Calculated properties

| Formula | Symmetry | System | Method | Remark | Result | experiment |
|---|---|---|---|---|---|---|
| RbK6Li5Ba5Zn6GeF36 | Cm, monoclinic | - | DFT (r2SCAN) | - | density 4.48 g/cm3; E_coh per atom 4.33 eV atom⁻¹ | - |
| Mo6Ga2Ge7 | R-3, rhombohedral | - | DFT (r2SCAN) | - | average volume per atom 17.1 A^3/atom | - |
| Cu6IrO8 | Immm | - | DFT (r2SCAN) | - | bulk elastic modulus 131 GPa | - |
| La3Cu3Bi4 | I-43d, cubic | elements: metals | r2SCAN+rVV10 | another defect is cheaper | lowest E_f (antisite pair) 4.62 eV | - |
| KLiSiAs2 | Fddd, orthorhombic | - | the study of doping limits (r2SCAN, against HSE06's band edges) | - | p-type doping limit above the VBM -0.29 eV; CBM energy minus n-type Fermi-level pinning energy 0.27 eV | - |
| Co4Ge3As | R3, rhombohedral | - | DFT (r2SCAN) | - | enthalpy of formation 0.04 eV atom⁻¹ | - |
| BaSe2 | Pa-3 | - | r2SCAN+rVV10 | - | average volume per atom 37.1 A^3/atom | BaSe2 (C2/c): volume = 33.10 Å³/atom (diffraction) |
| cobalt(III) oxide | R-3c, rhombohedral | - | hybrid DFT (HSE06) | - | net magnetization 0.00 μB/atom | - |